DFT-PBEsol predicts that Ba2MgCl4I2 (space group I4/mmm) (remark: doubtful) has an electron effective mass m* of 0.42 m_e.
PBE+D3(BJ) gives trigonal Te (space group P3_121) (-1% biaxial strain in the (0001) plane) (remark: without LO-TO splitting) a maximum zone-center phonon frequency (no LO-TO splitting) of 125 1/cm. As measured, unstrained Te (P3221) has a highest zone-centre phonon of 142 cm⁻¹ (Raman).